DFT results

DFT (r2SCAN) gives Ir2Si (iridium silicide) [P-62m] (at the lattice parameters of Pt2Si) (remark: without LO-TO splitting) a top zone-centre optical mode of 377 cm-1. hybrid DFT (HSE06) gives intermetallic TiVW2 [F-43m] (remark: without LO-TO splitting) a top zone-centre optical mode of 279 cm-1. PBEsol+D3 gives intermetallic CsRbKBi [F-43m] (remark: without LO-TO splitting) a top zone-centre optical mode of 95 cm-1. DFT-PBEsol gives GeLi2PbS4 [I-42m] (at the lattice parameters of Li2PbGeSe4) (remark: without LO-TO splitting) a top zone-centre optical mode of 354 cm-1. PET-OMAD-S (machine-learned potential) predicts that intermetallic Ca2MgPd2 [Immm] (biaxially strained by +0.8% in the (001) plane) (remark: without LO-TO splitting) has a top zone-centre optical mode of 277 cm-1. DFT (r2SCAN) predicts that AgHgBiF6 [P3] (remark: without LO-TO splitting) has a top zone-centre optical mode of 393 cm-1. DFT-PBEsol gives KBiZr2O6 [P4mm] (on the lattice of KBiTi2O6) (remark: without LO-TO splitting) a top zone-centre optical mode of 945 cm-1. PET-OMAD-S (machine-learned potential) predicts that AlPSe4 [I-4] (remark: without LO-TO splitting) has a top zone-centre optical mode of 419 cm-1. SevenNet-0 (machine-learned potential) gives Mg5HgO6 (magnesium mercury oxide) [P-6m2] (remark: without LO-TO splitting) a top zone-centre optical mode of 555 cm-1. EAM (force field) gives hcp Pd [P63/mmc] (remark: without LO-TO splitting) a top zone-centre optical mode of 205 cm-1. MACE-MPA-0 (machine-learned potential) gives intermetallic TiAgGa2 [P4/mmm] (at the lattice parameters of ZrAgGa2) (remark: without LO-TO splitting) a top zone-centre optical mode of 141 cm-1. DFT-PBEsol predicts that Cd3HgZn2Se6 (cadmium mercury zinc selenide) [P3m1] (remark: without LO-TO splitting) has a top zone-centre optical mode of 226 cm-1. PET-OMAD-S (machine-learned potential) gives intermetallic YCu2Sn [Fm-3m] (remark: without LO-TO splitting) a top zone-centre optical mode of 187 cm-1. rVV10 predicts that BrI7O2Te2 [P1] (remark: without LO-TO splitting) has a top zone-centre optical mode of 761 cm-1. r2SCAN+D3(BJ) predicts that AsS2Sb2 [C2/m] (external pressure of 1 GPa) (remark: without LO-TO splitting) has a top zone-centre optical mode of 331 cm-1. DFT-PBEsol gives intermetallic BaAu2Ga2 [I4/mmm] (+1.5% strain applied along the [001] axis) (remark: without LO-TO splitting) a top zone-centre optical mode of 164 cm-1. MACE-MPA-0 (machine-learned potential) predicts that MnTiF6 (manganese titanium fluoride) [Fm-3m] (+1% strain applied along the [111] axis) (remark: without LO-TO splitting) has a top zone-centre optical mode of 627 cm-1. SOGGA predicts that chalcopyrite As2CdGe [I-42d] (remark: without LO-TO splitting) has a top zone-centre optical mode of 263 cm-1. As measured, it has a highest zone-centre phonon of 274 cm⁻¹ (at room temperature, by Raman scattering, on a slice of an ingot). DFT-PBEsol gives intermetallic Sr10MgCd [I4/mmm] (at the lattice parameters of Ca10MgCd) (remark: without LO-TO splitting) a top zone-centre optical mode of 203 cm-1. DFT (LDA) predicts that BrCCuO [Pmn21] (remark: without LO-TO splitting) has a top zone-centre optical mode of 2123 cm-1. PBE0+SOC gives HgPbS2 (mercury lead sulfide) [P-4m2] (external pressure of 1 GPa) (remark: without LO-TO splitting) a top zone-centre optical mode of 266 cm-1. DFT-PBEsol gives CdIn2N4Si [I-42m] (remark: without LO-TO splitting) a top zone-centre optical mode of 771 cm-1. DFT (r2SCAN) predicts that CdS2SeZn2 [Cmc21] (remark: without LO-TO splitting) has a top zone-centre optical mode of 323 cm-1. DFT-PBEsol gives CaTiO3 [R3c] (remark: without LO-TO splitting) a top zone-centre optical mode of 815 cm-1. hybrid DFT (HSE06) predicts that Cu2InO2ScTe2 [P4mm] (remark: without LO-TO splitting) has a top zone-centre optical mode of 506 cm-1. PET-OMAD-S (machine-learned potential) gives Sb4AlNAs4 [I-4] (remark: without LO-TO splitting) a top zone-centre optical mode of 376 cm-1. DFT (LDA) gives GeP2 [Pa-3] (external pressure of 16 GPa) (remark: without LO-TO splitting) a top zone-centre optical mode of 523 cm-1. PET-MAD-S 1.6 (machine-learned potential) predicts that BiSbSe5Sn2 [Cm] (remark: without LO-TO splitting) has a top zone-centre optical mode of 163 cm-1. DFT-PBEsol gives Al5P3BiSb [R3m] (remark: without LO-TO splitting) a top zone-centre optical mode of 433 cm-1. SevenNet-l3i5 (machine-learned potential) gives intermetallic PdCu2Al3 [P4/mmm] (remark: without LO-TO splitting) a top zone-centre optical mode of 299 cm-1. DFT-PBEsol predicts that PbSnS2 (lead tin sulfide) [R-3m] (biaxially strained by +0.5% in the (0001) plane) (remark: without LO-TO splitting) has a top zone-centre optical mode of 226 cm-1. DFT (r2SCAN) predicts that intermetallic Cu2AuIn [P4/mmm] (remark: without LO-TO splitting) has a top zone-centre optical mode of 186 cm-1.